DFT results

monoclinic Ba4P2IBr (P2/m) was studied in DFT (PBEsol) (remark: without LO-TO splitting), where its highest optical phonon frequency at Γ equals 225 cm-1. tetragonal potassium sodium lithium sulfide (KNaLi2S2) (P4mm) was studied in hybrid DFT (HSE06), where its calculated Eg equals 3.73 eV. Within DD-r2SCANH, cubic intermetallic MgTiRhTl (F-43m) is found to have a calculated Eg of 0.70 eV. rhombohedral lithium lanthanum telluride (LiLaTe2) (R-3m) was studied in DFT (LDA), where its cell volume per atom equals 29.5 Å^3/atom. Within HSE03, hexagonal cadmium cobalt germanide (CdCo3Ge2) (P6/mmm) is found to have a magnetic moment of 0.74 μB per atom. orthorhombic beryllium zinc sulfide (BeZnS2) (Pmn2_1) was studied in DFT (PBEsol), where its cell volume per atom equals 16.5 Å^3/atom. Within MACE-MPA-0 (machine-learned potential), CuNbO3 (R-3) is found to have a cell volume per atom of 12.0 Å^3/atom. In the lab, CuNbO3 (C2/m) shows a volume of 13.54 Å³/atom (diffraction). In3Al3PSb5 (P3m1) was studied in DFT (r2SCAN), where its lowest ω_opt(Γ) (< 0 if imaginary) equals 26.94 cm-1. Within TPSS, cubic iron (Fe) (Fm-3m) (remark: doubtful) is found to have a cell volume per atom of 10.0 Å^3/atom. Experiment gives it a volume of 11.58 Å³/atom (diffraction). Within SevenNet-l3i5 (machine-learned potential), tetragonal intermetallic RuIrNiAl3 (P4mm) is found to have a bulk modulus of 199 GPa. rhombohedral LaZnAsO (R-3m) was studied in BLYP, where its conduction-band effective mass equals 0.15 m₀. rhombohedral Hg4STe3 (R3m) was studied in DFT (r2SCAN), where its lowest ω_opt(Γ) (< 0 if imaginary) equals 14.02 cm-1. CsYS2 (R-3m) was studied in PBE0-1/3, where its calculated direct band gap equals 5.026 eV. tetragonal Cs2RuBrCl5 (I4mm) was studied in DFT (r2SCAN) (remark: doubtful: the run may have ended in a false, metastable or unconverged electronic or spin state), where its N(E) within ~0.4 eV of EF equals 0.362 states/eV per atom, its electron spin polarization in an energy window around EF equals -99.75 % and its highest Γ-point phonon frequency of the simulation cell equals 318.8 cm-1. trigonal TePI (P3m1) was studied in DFT (LDA), where its cell volume per atom equals 28.4 Å^3/atom. Within r2SCAN+rVV10, tetragonal intermetallic TiNi2Ga (P4/mmm) is found to have a calculated Eg of 0.00 eV. Within EAM (force field), monoclinic intermetallic PdPtAuCu2 (Cm) is found to have a cell volume per atom of 13.8 Å^3/atom. Within DFT (r2SCAN), CsAgO2 (Pmmm) is found to have a cell volume per atom of 19.7 Å^3/atom. monoclinic zirconium tin sulfide (ZrSnS4) (P2/m) was studied in r2SCAN+D3(BJ), where its average distance from the S site to its 3 nearest neighbors equals 2.575 Å. monoclinic Sb2STeSe (P2/m) was studied in r2SCAN+D3(BJ), where its average nearest-neighbor distance around Te (CN = 3) equals 2.961 Å and its average nearest-neighbor distance around Se (CN = 3) equals 2.782 Å. tetragonal cesium aluminum hydride (Cs2AlH5) (P4/mmm) was studied in DFT (LDA), where its lowest ω_opt(Γ) (< 0 if imaginary) equals 55.17 cm-1. orthorhombic intermetallic LaYCo (Immm) was studied in DFT (r2SCAN) (remark: doubtful: the average over energy may be far from the value at the Fermi level itself, and can even change the other way), where its N(E) within ~0.2 eV of EF equals 0.830 states/eV per atom. monoclinic Hg2As3P (Pc) was studied in hybrid DFT (HSE06), where its calculated Eg equals 1.07 eV. Within DFT (PBEsol), orthorhombic intermetallic Zr4LiCu (Cmmm) is found to have a N(E) within ~0.2 eV of EF of 0.618 states/eV per atom.